Simulation summary

HSE06 run on YMo16O44 (space group P1) finished: theoretical least direct gap = 0.97 eV
r2SCAN run on Ge5Se6 (space group C2/m) finished: wavelength (dip in reflectance) = 420 nm, reflectance (dip in reflectance) = 54 %
r2SCAN run on Ca2Au7Zn12 (space group P-6) finished: shear modulus = 14.5 GPa, Young's modulus = 41.2 GPa, Poisson ratio = 0.42, density = 10.1 g/cm³, hydrostatic bulk modulus = 87.1 GPa, universal anisotropy index = 2.2
r2SCAN+U shifted to the HSE06 gap run on PbCdNiF6 (space group P-31c) finished: refractive index at 589 nm (across c) = 1.65, refractive index at 589 nm (along c) = 1.64
HSE06 run on NpBr3 (space group P63/m) finished: theoretical band gap = 3.64 eV
r2SCAN run on VAuAl (space group P4/nmm) finished: states at the Fermi level per eV per atom of its element (V 3d) = 0.94, states at the Fermi level per eV per atom of its element (Au 5d) = 0.076, states at the Fermi level per eV per atom of its element (Al 3p) = 0.24
r2SCAN run on TmMnGe (space group P-62m) finished: volume = 19.1 Å³/atom; vs measured: volume = 19.01 Å³/atom (diffraction)
r2SCAN run on Sc9S2 (space group Cmc2_1) finished: states at the Fermi level = 0.63 per eV per atom
r2SCAN run on BaGaN (space group C2/m) finished: states at the Fermi level per eV per atom of its element (Ba 5d) = 0.22, states at the Fermi level per eV per atom of its element (Ga 4s) = 0.010, states at the Fermi level per eV per atom of its element (Ga 4p) = 0.26, states at the Fermi level per eV per atom of its element (N 2p) = 0.21
r2SCAN+rVV10 run on CsLaSiS4 (space group P2_1/m) finished: quadrupole coupling size (La) = 44.7 MHz, highest NQR line (La) = 8.63 MHz, field gradient Vzz (Si) = -1.18 ×10²¹ V/m², field gradient's asymmetry (Si) = 0.26
r2SCAN run on SrCa3Sn4O12 (space group Pm) finished: r2SCAN gap without the coupling = 3.04 eV
r2SCAN run on beta-tungsten disilicide finished: mean Bader charge (W) = 0.13 e, mean Bader charge (Si) = -0.06 e